Compound  Space group  Case  Theory  Calculated band gap [eV]  experiment
CuAsBr4  C2/m  -  HSE06  1.47  -
BiSbS2I2  Pmn21  uniaxially strained by +0.5% along [100]  HSE06+D3(BJ)  2.30  -
LuPb2AsO6  P4/mmm  at 20 GPa  HSE06  1.26  -
Al4PAs2Sb  R3m  uniaxially strained by +0.5% along [0001]  B3LYP  1.69  -
GaAl5P6  Cm  -0.8% uniaxial strain along [010]  HSE06@PBE  2.25  -
CrBe2  Fd-3m  at a pressure of 9 GPa  HSE06  0.00  -
ScAlIn2O6  R3  +1.2% biaxial strain in the (10-10) plane  B3LYP  4.47  -
rock-salt sodium bromide  Fm-3m  -  LDA  3.70  band gap = 7.5 eV (NaCl structure)
cadmium monoxide  -  ultrathin sheet  HSE06  1.12  -
Zr3Si3N8  P-6  -  HSE06@PBE  3.28  -
ordered AlSe0.5S0.5  Pmn21  -  PBE  1.74  -
K2TaNbO6  Pm  -  HSE06@PBE  3.82  KTa0.5Nb0.5O3 (alloy): band gap = 3.6 eV
MgZnGe2O6  R3  on the lattice of MgZnSn2O6  HSE06  3.62  -
rutile titanium(IV) oxide  P42/mnm  +3% (110) biaxial strain  GW (G0W0@PBE)  3.03  unstrained TiO2 (rutile, P42/mnm): band gap = 3.05 eV (approximate)
CoNiAu2Sn4  P2/m  +3% biaxial strain in the (100) plane, other dimensions held  LAK  0.00  -
bulk Janus 3R-MoSSe  -  uniaxially strained by +2% along [11-20]  HSE06@PBE  1.08  MoSSe (P3m1): optical gap = 1.78 eV (film, 1 layer, 0 K, photoluminescence of the neutral exciton)
NaClF2  R-3m  -  AM05  2.90  -
AlScZnO4  Imma  with the lattice vectors of ZnGaAlO4  HSE06  5.71  -
Na3AsSe4  I-43m  with the lattice vectors of Na3PSe4  HSE06+D3(BJ)  1.29  -
ferroelectric lithium metatantalate  R3c  +2.4% biaxial (0001) strain at constant perpendicular cell length  PBEsol0  5.91  unstrained LiTaO3 (R3c): band gap = 4.7 eV
rock-salt cadmium monosulfide  Fm-3m  +4.5% biaxial (001) strain at constant perpendicular cell length  r2SCAN  0.53  unstrained CdS (P63mc): band gap = 2.58 eV (at 1.3 K)
KSrHfBiO6  F-43m  +2.25% biaxial strain in the (001) plane  LDA  1.14  -
NiPdPtMn  Pmmm  under +1.8% shear between [001] and [100]  PBEsol  0.00  -
HfGe2SiO8  Pmmm  +1.5% axial strain along [001] at fixed cross-section  LDA  1.25  -